Calculated properties

Compound, Symmetry, System, observed, Theory, Calculated band gap [eV]
Au2Ag2Pt, #8, in the PtCd2Ag2 lattice, -, HSE06 hybrid DFT, 0.00
N-niobium pentoxide, #12, -, Nb2O5 (amorphous): band gap = 3.4 eV, HSE06 hybrid DFT, 3.20
TaHfSe4, #164, under biaxial strain of +1% in the (0001) plane, -, HSE06+D3(BJ), 0.00
manganese aluminum boride MAB phase, -, "(100) in-plane biaxial strain of +2.4%, no out-of-plane cell relaxation", "unstrained Mn2AlB2 (Cmmm): band gap = 0 eV (metallic, no gap)", HSE06 hybrid DFT, 0.00